[HSEsol] RuGa₂ (Fddd), lattice fixed to that of RuAl₂: calculated bandgap energy = 0.5 eV; vs expt.: unstrained RuGa2 (Fddd): band gap = 0.42 eV
[GW (G0W0@PBE)] CdZn3SSe3 (R3m): calculated bandgap energy = 2.2 eV
[r2SCAN] Sc3InAl2N6 (Amm2), on the lattice of Sc3GaAl2N6: calculated bandgap energy = 2.1 eV
[SCAN] Pd2NiPtGe4 (Pm): calculated bandgap energy = 0.0 eV
[HSE06] Au₂Te₂Se, ultrathin sheet, lattice fixed to that of Bi₂Te₂Se: calculated bandgap energy = 0.0 eV
[PBE] PtNiCu₂Al₄ (Pmm2), applied [001]–[010] shear of +6.75%: calculated bandgap energy = 0.0 eV
[HSE06] BaSrTi₂O₆ (P4/mmm): calculated bandgap energy = 3.2 eV; vs expt.: Ba0.5Sr0.5TiO3 (alloy, Pm-3m): optical gap = 3.96 eV (film)
[RPBE] ScAlO₃ (Cm): calculated bandgap energy = 3.1 eV
[PBE] NbS₂ (P-3m1): calculated bandgap energy = 0.0 eV; vs expt.: NbS2 (P63/mmc): band gap = 0 eV (a metal, no gap)
[HSE06@PBE] AlNbO4 (P21/c): calculated bandgap energy = 3.6 eV
[PBEsol] CaBAs (C2/m), under biaxial strain of -2.4% in the (001) plane: calculated bandgap energy = 0.0 eV
[vdW-DF] CdSn5O6 (Cm), on the lattice of MgSn5O6 (remark: doubtful: so small a gap may close between the k-points): calculated bandgap energy = 0.0 eV